Within r²SCAN, CsKClI (R3m) is found to have a highest zone-centre vibration of the computed cell of 121.2 cm⁻¹.

Measurements on NiSi (Pnma) find a volume of 12.15 Å³/atom (diffraction). Within rev-vdW-DF2, NiSi (nickel monosilicide) (Immm) is found to have a volume of 13 Å³ per atom.

Within HSE06, NbAs (niobium arsenide) (I4_1md) (+2.4% biaxial strain in the (100) plane) is found to have an energy relative to the unstrained cell of 16.75 meV/atom and a mean in-plane stress, positive in tension of 5.740 GPa.

CsKBe2Br6 (Cm) (+1.5% biaxial strain in the (100) plane, other dimensions held) was studied in HSE06, where its calculated smallest direct gap equals 5.703 eV.

TiMoHfC3 (P3m1) was studied in PET-OMat-S (machine-learned potential), where its lowest optical phonon at the zone centre (negative if imaginary) equals 58.89 cm⁻¹.

Within PBEsol+U, ZnCdO2 (P4/mmm) (+1.2% uniaxial strain along [001]) (remark: without LO-TO splitting) is found to have a top optical phonon of 488 cm⁻¹.

CsRb2K3TeS2Se3 (P1) was studied in LAK (remark: doubtful: it includes the strain energy of another functional's geometry), where its energy of formation equals -1.1 eV per atom.

CdAgPt2In2 (P-4m2) was studied in PBEsol, where its volume equals 21 Å³ per atom.

Nb4Pt (Fmmm) was studied in PET-OMat-S (machine-learned potential) (remark: without LO-TO splitting), where its top optical phonon equals 205 cm⁻¹.

Within PBEsol, RhCo5 (P4/mmm) is found to have a density of states within about 0.2 eV of the Fermi level of 1.302 states/eV per atom, a spin polarisation near the Fermi level of -46.34 %, a shear modulus (Hill average) of 112.5 GPa, a Young's modulus (Hill average) of 291.7 GPa, an elastic constant C11 of 417.8 GPa and an elastic constant C12 of 100.5 GPa.

RbLiMgO2 (C2/m) was studied in PBEsol, where its bulk modulus equals 56 GPa.

Within HSE06, CsTl2I3 (P-3m1) is found to have an energy of formation of -1.1 eV per atom.

Pt2NiGa (P4/mmm) (+6.75% shear strain between [001] and [100]) was studied in LDA, where its net moment equals 0.0 μB per atom.

VPt2Ag (P4/mmm) was studied in r²SCAN+rVV10, where its volume equals 15 Å³ per atom.

Y2Co2Te (P-6m2) was studied in r²SCAN, where its density of states within about 0.2 eV of the Fermi level equals 0.465 states/eV per atom, its spin polarisation near the Fermi level equals 42.81 % and its largest spin moment on one atom equals 1.688 μB.

Within PBEsol, Cu2BeSiS3Se (Cm) is found to have a hole mass (harmonic mean over directions) of 0.484 m_e, a shear modulus (Hill average) of 40.91 GPa, a Young's modulus (Hill average) of 106.8 GPa, a Poisson's ratio (Hill average) of 0.306 and a longitudinal speed of sound in a polycrystal of 5.939 km/s.